Simulation summary

| formula | symmetry | system | expt. | method | result |
|---|---|---|---|---|---|
| ordered Hf0.25Zr0.5Ti0.25O2 | C222 | - | - | DFT (PBEsol) | a 5.558 Å; b 10.38 Å; cell parameter along the c axis 5.564 Å; mass density 5.553 g/cm³; average nearest-neighbor distance 2.004 Å |
| Fe3MnB4 | Pm | -1% biaxial strain in the (001) plane | - | DFT (PBEsol) | a 3.964 Å; b 2.922 Å; cell parameter along the c axis 5.409 Å; mass density 7.042 g/cm³; average nearest-neighbor distance 1.952 Å; minimum distance from Fe to its nearest neighbors 2.117 Å |
| Ge2BiSbTe5 | Cm | -0.75% biaxial strain in the (001) plane | - | r2SCAN meta-GGA | a 13.57 Å; b 6.083 Å; cell parameter along the c axis 9.613 Å; mass density 6.342 g/cm³; average nearest-neighbor distance 2.814 Å; minimum distance from Ge to its nearest neighbors 2.737 Å |
| ordered PbHf0.5Ti0.5O3 | Pmm2 | -0.5% biaxial strain in the (001) plane | - | DFT (PBEsol) | a 3.993 Å; b 7.891 Å; cell parameter along the c axis 4.244 Å; mass density 9.149 g/cm³; average nearest-neighbor distance 2.033 Å; minimum distance from O to its nearest neighbors 1.761 Å |
| ordered In0.5Ga0.5Se0.75Te0.25 | P3m1 | +0.5% biaxial strain in the (0001) plane | - | PBE+D3(BJ) | a 3.985 Å; cell parameter along the c axis 16.55 Å; mass density 5.351 g/cm³; average nearest-neighbor distance 2.609 Å; minimum distance from Te to its nearest neighbors 2.795 Å; longest Te bond length in the first coordination shell 2.795 Å |
| ZnAg2C4N4S4 | C2/c | -0.75% uniaxial strain along [100] | - | DFT (PBEsol) | a 19.32 Å; b 7.818 Å; cell parameter along the c axis 7.995 Å; mass density 2.835 g/cm³; average nearest-neighbor distance 1.526 Å; minimum distance from C to its nearest neighbors 1.175 Å |
| MgSnO2 | P4mm | - | - | PBE+D3(BJ) | a 3.865 Å; cell parameter along the c axis 4.577 Å; mass density 4.251 g/cm³; average nearest-neighbor distance 2.055 Å |
| NiPtGe2 | P21/c | -1.2% uniaxial strain along [001] | - | DFT (PBEsol) | a 7.151 Å; b 5.951 Å; cell parameter along the c axis 5.488 Å; mass density 11.35 g/cm³; average nearest-neighbor distance 2.382 Å; minimum distance from Ni to its nearest neighbors 2.350 Å |
| NbTi2Hf3N6 | Amm2 | - | - | DFT (PBEsol) | a 4.406 Å; b 4.407 Å; cell parameter along the c axis 13.23 Å; mass density 10.45 g/cm³; average nearest-neighbor distance 2.146 Å; minimum distance from Ti to its nearest neighbors 2.140 Å |
| Pb5Ge2Si5 | P3m1 | at 2 GPa | - | DFT-LDA | a 3.767 Å; cell parameter along the c axis 24.55 Å; mass density 7.272 g/cm³; average nearest-neighbor distance 2.548 Å; minimum distance from Pb to its nearest neighbors 2.620 Å; longest Pb bond length in the first coordination shell 3.252 Å |
| LuNi5 | P6/mmm | -2.4% biaxial strain in the (11-20) plane | unstrained LuNi5 (P6/mmm): a = 4.834, c = 3.969 Å (diffraction) | DFT (PBEsol) | a 4.702 Å; cell parameter along the c axis 3.804 Å; mass density 10.45 g/cm³; average nearest-neighbor distance 2.394 Å; minimum distance from Ni to its nearest neighbors 2.323 Å; longest Ni bond length in the first coordination shell 2.432 Å |
| Hf2ZrTiO8 | Pm | +3% biaxial strain in the (010) plane | - | DFT (PBEsol) | a 5.483 Å; b 3.327 Å; cell parameter along the c axis 7.798 Å; mass density 7.526 g/cm³; average nearest-neighbor distance 2.027 Å; minimum distance from Ti to its nearest neighbors 1.927 Å |